Calculated properties

PBE+D3(BJ) predicts that W2MoTaS8 (P3m1) has a cell volume per atom of 17.7 Å3/atom.
PBE predicts that BiTaSe4 (I41/amd) has a conduction-band effective mass of 2.39 m₀.
PET-OMat-S (machine-learned potential) predicts that CoMn3Te4 (P-3m1) (remark: not the ground state) has an E_f of -0.11 eV/atom.
MACE-MPA-0 (machine-learned potential) predicts that TaMo (Cmmm) (+0.8% biaxial strain in the (001) plane) has a strain energy of 2.104 meV/atom and a direction-averaged in-plane stress σip (positive for tension) of 2.459 GPa.
PBEsol gives NaBiPI (R3m) an E_f of -0.54 eV/atom.
LDA predicts that Al2PAs (P-4m2) has a θD from elastic constants of 458.3 K.
PBEsol gives Co2AlNi (Pmmm) a net magnetization of 0.69 μB/atom.
PBE gives Cd3ZnS2Se2 (Pm) (+1.5% [010] uniaxial strain) a calculated bandgap of 0.62 eV.
WC gives cubic rhenium(VI) oxide (+0.5% (110) biaxial strain) a lowest zone-center optical phonon frequency (negative if imaginary) of 357.9 1/cm.
PET-MAD-S 1.6 (machine-learned potential) gives zinc-blende HgSe (F-43m) (-1.2% biaxial strain in the (111) plane) a cell volume per atom of 29.4 Å3/atom. As measured, unstrained HgSe (F-43m) has a volume of 27.98 Å³/atom (diffraction).
GW (G0W0 from PBE) gives cubic SrTiO3 (Pm-3m) (+1.6% biaxial strain in the (001) plane) a calculated bandgap of 3.06 eV. Measurements on unstrained SrTiO3 (perovskite, Pm-3m) find a band gap of 3.1 eV (indirect).
PBE predicts that NbW6 (C2/m) (+3% (001) biaxial strain) has a mean density of states in a window of roughly ±0.2 eV centred on EF of 0.384 states/eV per atom, a strain energy of 41.55 meV/atom and a direction-averaged in-plane stress σip (positive for tension) of 13.32 GPa.
PBE gives ScSn3As4 (Pm-3m) an E_f of -0.31 eV/atom.
rigid-ion Morse (force field) predicts that a sheet of SnGeO4 (+0.8% uniaxial strain along a shortest lattice vector) has a strain energy of 0.775 meV/atom and a uniaxial stress (tension positive) of 1.130 N/m.
PBEsol gives Cu2CdSnO4 (P-3m1) (+0.75% (0001) biaxial strain) a net magnetization of 0.07 μB/atom.
revPBE predicts that Zr3HfO8 (Pmm2) (remark: doubtful) has a directional harmonic mean hole mass ⟨1/mh*⟩⁻¹ of 1.221 m₀.
PBEsol gives hafnium(IV) oxide (HfO2) (Pca21) a total energy relative to the CaF₂-type structure of -48.03 meV/atom.
PBEsol predicts that SnSb2Te4 (I-4m2) has a theoretical density of 6.405 g/cc, an avg. NN distance rNN of 3.032 angstrom, a lattice parameter a of 6.100 angstrom, a cell length c of 12.16 angstrom and an average Sn-site bond length (6 nearest neighbors) of 3.056 angstrom. Measurements on SnSb2Te4 (trigonal, R-3m) find a density of 6.493 g/cm³ (calculated from lattice parameters).
PW91 gives AuInSe2 (P3m1) a cell volume per atom of 29.6 Å3/atom.
PBE+D3(BJ) predicts that AgBiAsI (R3m) (remark: doubtful) has a GH of 10.63 GPa, a Hill Young's modulus EH of 29.59 GPa, a stiffness matrix element C11 of 73.25 GPa, a stiffness matrix element C12 of 35.95 GPa, a stiffness matrix element C13 of 36.52 GPa and a stiffness matrix element C33 of 53.15 GPa.
PBEsol gives HfSnO4 (Cm) a theoretical density of 7.009 g/cc, an avg. NN distance rNN of 1.988 angstrom, a lattice parameter a of 13.01 angstrom, a cell length b of 3.966 angstrom, a cell length c of 6.931 angstrom and a lattice angle β of the conventional cell of 106.8 deg.
PBE predicts that gold (Au) has a cell volume per atom of 17.9 Å3/atom. Experimentally, it has a volume of 16.88 Å³/atom (293 K, diffraction).
PBE predicts that Ga5AlN6 (P3m1) (remark: without LO-TO splitting) has a highest phonon wavenumber at q = 0 (without LO–TO splitting) of 756 1/cm.
PBE gives titanium(IV) oxide (TiO2) (Fd-3m) (ε_biax = +3% in the (001) plane, all other strains zero) (remark: without LO-TO splitting) a highest phonon wavenumber at q = 0 (without LO–TO splitting) of 885 1/cm. Experiment gives unstrained TiO2 (rutile, P42/mnm) a highest zone-centre phonon of 826 cm⁻¹ (B2g, highest Raman-active mode).
PBE predicts that L12 LuAl3 (remark: without LO-TO splitting) has a highest phonon wavenumber at q = 0 (without LO–TO splitting) of 275 1/cm.
LDA gives hafnium(IV) silicate (HfSiO4) (I-4m2) (-1.5% (001) biaxial strain) a lattice parameter a of 3.627 angstrom, a cell length c of 9.883 angstrom, a theoretical density of 6.912 g/cc, an avg. NN distance rNN of 1.811 angstrom, a shortest center-to-vertex distance in the Si coordination polyhedron of 1.745 angstrom and a longest Si–neighbour distance in the first coordination sphere of 1.839 angstrom. In the lab, unstrained HfSiO4 (tetragonal, I41/amd) shows a density of 7 g/cm³ (298 K).
r2SCAN gives Co4Ge7Si (C2) (remark: doubtful: it includes the strain energy of another functional's geometry) an E_f of -0.06 eV/atom.
LDA (VWN) predicts that moschelite (dimercury diiodide) (at a pressure of 2 GPa) has a directional harmonic mean hole mass ⟨1/mh*⟩⁻¹ of 0.378 m₀.
PBE predicts that Ge3C (P-4m2) (shear strain of +3.6% between the [100] and [001] directions) has a mean density of states in a window of roughly ±0.2 eV centred on EF of 0.114 states/eV per atom, a strain energy of 5.591 meV/atom and a tangential stress of 2.804 GPa.
LDA gives Cs2PbCdBr6 (Pmm2) (-1.2% [010] uniaxial strain) a calculated lowest direct band-gap energy E_dir of 1.856 eV.
LDA predicts that Pb2SnTiO6 (P21/c) (remark: doubtful: it includes the strain energy of another functional's geometry) has an E_f of -2.05 eV/atom.
optB88-vdW gives Ta2Nb4AsP5 (Cm) (remark: doubtful: it includes the strain energy of another functional's geometry) an E_f of -0.89 eV/atom.